How well do first-principles methods describe AuCu3-type YTl3 (Pm-3m)?

Volume
- calculated, LDA: 24.57 Å³/atom
- calculated, PBEsol+U: 25.54 Å³/atom
- calculated, r2SCAN: 26.48 Å³/atom
- calculated, PET-OMat-S (machine-learned potential): 27.31 Å³/atom
- calculated, PBE: 27.29 Å³/atom
- calculated, MACE-MPA-0 (machine-learned potential): 27.28 Å³/atom
- calculated, PET-MAD-S 1.6 (machine-learned potential): 26.52 Å³/atom
- calculated, r2SCAN+rVV10: 26.05 Å³/atom
- calculated, PET-OMAD-S (machine-learned potential): 25.54 Å³/atom
- calculated, HSE06: 26.55 Å³/atom
- calculated, WC: 25.52 Å³/atom
- calculated, SCAN: 25.84 Å³/atom
- calculated, optB88-vdW: 27.34 Å³/atom
- calculated, PBEsol: 25.55 Å³/atom
- measured: 25.71 Å³/atom (diffraction)
- measured: 25.63 Å³/atom (diffraction)

Lattice constant a
- calculated, r2SCAN: 4.733 Å
- calculated, PBE: 4.779 Å
- calculated, PBEsol: 4.676 Å
- measured: 4.685 Å (diffraction)
- measured: 4.68 Å (diffraction)

Band gap
- calculated, HSE06: 0.00 eV
- calculated, OFR2: 0.00 eV
- calculated, LDA+SOC: 0.00 eV
- calculated, PBEsol+U: 0.00 eV
- calculated, sX-LDA: 0.00 eV
- calculated, r2SCAN: 0.00 eV
- calculated, r2SCAN+SOC: 0.00 eV
- calculated, r2SCAN+rVV10: 0.00 eV
- calculated, vdW-DF3-opt2: 0.00 eV
- calculated, PBEsol: 0.00 eV
- calculated, r2SCAN-L: 0.00 eV
- calculated, PBE: 0.00 eV
- calculated, LDA: 0.00 eV
- calculated, LDA (VWN): 0.00 eV
- measured: 0 eV (L1_2, a metal, no gap)